First-principles data

[DFT-HSE06] MgNb2Ir2(100) surface (P4/mbm, no. 127), 3.8 Å film: theoretical electronic band gap = 0.00 eV
[DFT-PBEsol] Ni3In4 (C2/m): theoretical electronic band gap = 0.00 eV
[PBE0] AlGa4N3As2 (P1, no. 1): theoretical electronic band gap = 2.44 eV
[TM] IrRhZnSn(110) surface (F-43m, no. 216), 6.6 Å film: theoretical electronic band gap = 0.00 eV
[DFT-PBEsol] uranium diboride(10-11) surface (P6/mmm, no. 191), 11.0 Å film: theoretical electronic band gap = 0.00 eV [experiment: bulk UB2 (P6/mmm): band gap 0 eV (a metal, no gap)]
[AM05] CaGa2Sn (P4/mmm, no. 123): theoretical electronic band gap = 0.00 eV
[DFT-PBEsol] Rh12TiAl3 (Fmm2, no. 42): theoretical electronic band gap = 0.00 eV
[DFT-HSE06] Cd6TeSe5 (P1, no. 1) (remark: doubtful): theoretical electronic band gap = 0.78 eV
[DFT-HSE06] PbSnTe2, (11-20) slab, about 9 Å thick ({110} on the underlying cubic axes), with S for the outermost Te: theoretical electronic band gap = 1.18 eV
[DFT-PBEsol] scheelite-type ScVO4 (I41/a): theoretical electronic band gap = 2.40 eV [experiment: ScVO4 (I41/amd): optical gap 3.49 eV (77 K, lowest band of the luminescence excitation spectrum)]
[HSE03] La2AsTe(110) surface (P4/mmm, no. 123), 6.3 Å film: theoretical electronic band gap = 0.00 eV
[DFT-HSE06] SnGe2(001) surface (C2/m, no. 12), 8.2 Å film, hydrogen-capped: theoretical electronic band gap = 1.03 eV